Calculated properties

## rock salt TiN (Fm-3m, No. 225), -0.5% uniaxial strain along [110]
PET-OMAD-S (machine-learned potential) results
volume: 9.3 Å^3/atom
observed: unstrained TiN (Fm-3m): volume = 9.51 Å³/atom (diffraction)

## 15R-SiC, -1.5% biaxial strain in the (0001) plane
PET-OMat-S (machine-learned potential) results
volume: 10.2 Å^3/atom
observed: unstrained SiC (P3m1): volume = 10.34 Å³/atom (diffraction)

## Pb2Si4CGe5 (P3m1, No. 156), at 3 GPa
r²SCAN+rVV10 results
volume: 20.5 Å^3/atom

## Gd5B8Si2 (P4/mbm, No. 127)
PBE+U results
volume: 14.6 Å^3/atom